Simulation summary

r2SCAN run on wurtzite cadmium sulphide finished: electron band mass = 0.16 mₑ [observed: electron mass = 0.21 m_e (hexagonal)]
PBE+D3(BJ) run on H2CdO2 (P-3m1), -2.4% biaxial strain in the (0001) plane, other dimensions held finished: electron band mass = 0.32 mₑ
LAK run on ZnTe (zinc telluride) (F-43m), at p = 0.5 GPa finished: electron band mass = 0.11 mₑ [observed: ZnTe (F-43m) at ambient pressure: electron mass = 0.13 m_e]
PBEsol run on zinc-blende ZnSe, (001) in-plane biaxial strain of +2.25% finished: electron band mass = 0.09 mₑ [observed: unstrained ZnSe (F-43m): electron mass = 0.16 m_e (zone-centre band edge, estimated for 0 K)]
PBE+D4 run on rock-salt CaS (Fm-3m), -1% uniaxial strain along [001] (remark: doubtful) finished: electron band mass = 0.42 mₑ
revPBE run on Zn2CaN2 (P-3m1) finished: electron band mass = 0.14 mₑ
PBEsol run on zinc-blende AlAs (F-43m), -2% biaxial strain in the (111) plane finished: electron band mass = 0.31 mₑ [observed: unstrained AlAs (F-43m): electron mass = 0.71 m_e (density-of-states, X minimum)]
PBE+D3 run on AgAlTe2 (I-42d) finished: electron band mass = 0.12 mₑ
PBEsol run on HfSiC2 (R3m) (remark: doubtful) finished: electron band mass = 0.46 mₑ
LDA run on K2PdBr4 (potassium tetrabromopalladate(II)) (P4/mmm) finished: electron band mass = 0.64 mₑ
GLLB-SC run on wurtzite zinc oxide (P63mc), (0001) in-plane biaxial strain of +1.2% finished: electron band mass = 0.23 mₑ [observed: unstrained ZnO (P63mc): electron mass = 0.27 m_e (mean value)]
BLYP run on AlScN2 (R3m), uniaxial strain ε = -1.6% along [1-100] (remark: doubtful: the k-points may have missed a band edge, or a crossing of bands) finished: electron band mass = 1.82 mₑ
r2SCAN run on beta-sodium azide, uniaxial strain ε = +2% along [11-20] (remark: doubtful: the cells may differ in a second way, such as a distortion that only some of them made, so their differences needn't come from the stated change) finished: electron band mass = 1.03 mₑ
LDA (VWN) run on YCsTe2 (R-3m) finished: electron band mass = 0.43 mₑ
LDA run on NaNCO (R3m), (0001) in-plane biaxial strain of +1.5% finished: electron band mass = 0.65 mₑ
PW91 run on zinc-blende cadmium telluride, at p = 1 GPa finished: electron band mass = 0.06 mₑ [observed: CdTe (F-43m) at ambient pressure: electron mass = 0.11 m_e (298 K)]
r2SCAN run on chalcopyrite-type LiPN2, uniaxial strain ε = +1% along [100] finished: electron band mass = 0.45 mₑ
GFN1-xTB (tight binding) run on 3C-silicon carbide (F-43m), uniaxial strain ε = -2% along [110] finished: electron band mass = 0.43 mₑ [observed: unstrained SiC (zincblende, F-43m): electron mass = 0.31 m_e]
LDA run on chalcopyrite lithium gallium telluride, at p = 1 GPa finished: electron band mass = 0.44 mₑ
r2SCAN+rVV10 run on rhombohedral potassium niobate (R3m), at p = 4 GPa finished: electron band mass = 0.60 mₑ
PBE+D3(BJ) run on tetragonal magnesium fluoride, uniaxial strain ε = -1% along [001] finished: electron band mass = 0.53 mₑ
PBEsol run on GaScYN3 (P3m1), (0001) in-plane biaxial strain of -2.25% finished: electron band mass = 0.33 mₑ
PBE run on GaBNP (P3m1), (0001) in-plane biaxial strain of +3.6% (remark: doubtful: the gap is so narrow that the bands may be inverted) finished: electron band mass = 0.20 mₑ
WC run on TiSiC2 (P3m1) (remark: doubtful) finished: electron band mass = 0.26 mₑ